DFT results

Q: What does PBE0 give for trigonal tellurium?
A: The computed min. direct gap is 1.85 eV.
Experimentally, it has a band gap of 0.33 eV.

Q: What does SCAN give for hexagonal sodium antimonide?
A: The formation energy is -0.52 eV per atom.
In experiments on it, the formation enthalpy is -200 kJ/mol, or -0.52 eV/atom.